| Crystal | Symmetry | Case | Functional | Calculated smallest direct gap [eV] | measured |
|---|---|---|---|---|---|
| CdCl2 | R-3m | +3% biaxial strain in the (0001) plane | TASK | 5.274 | unstrained CdCl2 (R-3m): band gap = 6.4 eV (single crystal, near-normal-incidence reflectance) |
| TiO2 | Fd-3m | +3% biaxial strain in the (001) plane, other dimensions held | DFT (r2SCAN) | 3.517 | unstrained TiO2 (anatase, I41/amd): smallest direct gap = 3.5 eV |
| cubic perovskite RbPbI3 | - | cell parameters taken from CsPbI3 | HSEsol | 1.927 | - |
| inverse spinel MgGa2O4 | Imma | -1.6% uniaxial strain along [010] | DFT-PBE | 2.526 | - |
| trigonal ordered Hg0.5Zn0.5S | P3m1, no. 156 | - | mBJ | 1.687 | - |
| cubic YGe2TaO6 | Fm-3m, no. 225 | - | DFT-PBE | 1.455 | - |
| Sr3Mo2O9 | R-3c | at 3 GPa | DFT-PBE | 2.852 | - |
| cubic BaTi2SnO6 (barium titanium tin oxide) | Fm-3m, no. 225 | - | DFT-PBE | 1.616 | - |
| monoclinic InGaAl2N4 (indium gallium aluminum nitride) | Pm, no. 6 | sheared by +1.5% between the [001] and [010] axes | DFT-PBE | 1.575 | - |
| orthorhombic In2AlP2Sb | Imm2, no. 44 | - | PBE0 | 1.782 | - |
| rhombohedral B5P3As2 | R3m, no. 160 | - | PBE0 | 4.200 | - |
| trigonal WSSe | P-3m1, no. 164 | uniaxial strain ∥ [1-100]: +2.4% | PBE+D3(BJ) | 1.586 | WSSe (alloy, P63/mmc): optical gap = 1.77 eV (1 layer, micro-photoluminescence peak) |